- B2 AlRu, +3% isotropic strain within the (001) plane: r2SCAN volume 13.7 Å³/atom; vs experimental value: unstrained AlRu (Pm-3m): volume = 13.39 Å³/atom (diffraction)
- WMo (space group Cmmm), -2% biaxial strain in the (010) plane: EAM (force field) volume 15.5 Å³/atom
- Cu2In5 (space group I4/mmm): PET-OMat-S (machine-learned potential) volume 21.8 Å³/atom
- orthorhombic ordered GaP0.75As0.25 (space group Amm2), P = 3 GPa: r2SCAN volume 20.2 Å³/atom
- Ni2Ge (space group P63/mmc), +3% uniaxial strain along [0001]: PET-OMAD-S (machine-learned potential) volume 11.6 Å³/atom
- monoclinic As3Ga6P2Sb (space group Cm): GFN1-xTB (tight binding) volume 24.2 Å³/atom
- rhombohedral As2Cu3K3 (space group R-3m), -3% isotropic strain within the (0001) plane: PBE volume 24.5 Å³/atom
- trigonal AlGa2N3 (space group P3m1), uniaxial strain ∥ [0001]: +1.6%: revPBE volume 12.0 Å³/atom